DFT results

Sr3CoRh2Ir3Ge6 in F222 was studied in MS-PBEl (remark: doubtful: it includes the strain energy of another functional's geometry), where its formation energy equals -0.67 eV per atom.
Within rev-vdW-DF2, ZrSn3Te7S in Pm is found to have a formation energy of -0.34 eV per atom.
Si3Ge2Sn in Cm was studied in BLYP (remark: doubtful: it includes the strain energy of another functional's geometry), where its formation energy equals 0.12 eV per atom.
Ca2Au3Ag in Fmmm was studied in vdW-DF (remark: doubtful: it includes the strain energy of another functional's geometry), where its formation energy equals -0.66 eV per atom.
Ti2TaP in Cmcm was studied in r²SCAN, where its formation energy equals -0.86 eV per atom.
PdAuSn in I4mm was studied in r²SCAN, where its formation energy equals -0.26 eV per atom.
In the lab, RhGa (Pm-3m) shows a formation enthalpy of -146 kJ/mol (give or take 0.024, by direct synthesis calorimetry). Within WC, B2 RhGa in Pm-3m (remark: doubtful: it includes the strain energy of another functional's geometry) is found to have a formation energy of -0.71 eV per atom.
Pd4CuIn in C2/m was studied in GGA-PBEsol, where its formation energy equals -0.30 eV per atom.